When SrIn2P2 in P63/mmc is calculated with r2SCAN+rVV10, the average volume per atom is 26 Å³/atom. When SrIn2P2 (P63/mmc) is measured, the volume is 25.86 Å³/atom (90 K, diffraction).

We ran r2SCAN+rVV10 with HSE06 band edges on cubic Si(100) on orthorhombic CsPbBr₃(010) and found that its valence-band offset (Si minus CsPbBr₃) is 0.00909 eV and its conduction-band offset (Si minus CsPbBr₃) is -0.542 eV.

We ran r2SCAN+rVV10 on cubic GaSb(110) deposited on monoclinic ZrSe₃(001) and found that its interface separation energy is 0.156 J/m², its shortest nearest-neighbor distance across the interface is 2.43 Å and its interface dipole (ID) is -0.553 eV.

When orthorhombic Pd₃B(001) deposited on tetragonal Mo₂B(101) is calculated with r2SCAN+rVV10, the interface separation energy is 4.35 J/m², the shortest nearest-neighbor distance across the interface is 1.86 Å and the contact potential difference (CPD) is 0.925 eV.

We ran r2SCAN meta-GGA on the TaC/Ge(111) interface and found that its interface energy E_int is 1.30 J/m².

We ran r2SCAN+rVV10 with HSE06 band edges on perovskite YScO₃(110) on orthorhombic Sr₂Sn(100) and found that its valence-band offset (YScO₃ minus Sr₂Sn) is -3.90 eV and its conduction-band offset (YScO₃ minus Sr₂Sn) is 1.88 eV.

When Ba on an a-Al₂O₃ substrate is calculated with r2SCAN meta-GGA (remark: a learned potential made the glass), the workfunction of the detached gate metal is 2.33 eV.

We ran r2SCAN meta-GGA on monoclinic Y₂Ga₇ in #12 and found that its total magnetic moment per atom is 0.0 Bohr magnetons per atom.